Calculated properties

PET-OMat-S (machine-learned potential) run on BaRuCoO5 (space group C2/c) finished: volume = 14.1 Å³ per atom
PET-OMat-S (machine-learned potential) run on UCuAs2 (space group P4/nmm) finished: volume = 18.8 Å³ per atom
EAM (force field) run on Ag1 Cu1 Ni2 Ti8 (space group I4/mmm) finished: volume = 16.2 Å³ per atom
r2SCAN+D3(BJ)-ATM run on Ag3 As1 S4 (space group Pmn21) finished: volume = 22.0 Å³ per atom [experiment: volume = 22.33 Å³/atom (diffraction)]
MACE-MPA-0 (machine-learned potential) run on BaNi2Si (space group Pmmn) finished: volume = 20.4 Å³ per atom
DFT (PBEsol) run on As6 Cd1 Sb2 Sn4 Zn3 (space group P1) finished: volume = 27.2 Å³ per atom
PET-OMat-S (machine-learned potential) run on Ga1 Ni3 Y4 (space group Pmm2) finished: volume = 21.0 Å³ per atom
DFT (r2SCAN) run on Au1 Hf2 Rh2 (space group P4/mbm) finished: volume = 17.6 Å³ per atom
PET-MAD-S 1.6 (machine-learned potential) run on Ca1 Ga3 Zn1 (space group I4mm) finished: volume = 19.2 Å³ per atom
PET-OMat-S (machine-learned potential) run on Fe2 Ru1 Sn3 (space group Imma) finished: volume = 18.7 Å³ per atom
SevenNet-0 (machine-learned potential) run on Cu2STe (space group I-42d) (remark: doubtful: it relaxed to a cell whose proportions differ from the given one's by over 8%) finished: volume = 21.2 Å³ per atom
MACE-MPA-0 (machine-learned potential) run on Ag4Co3IrTe8 (space group R-3m) finished: volume = 25.6 Å³ per atom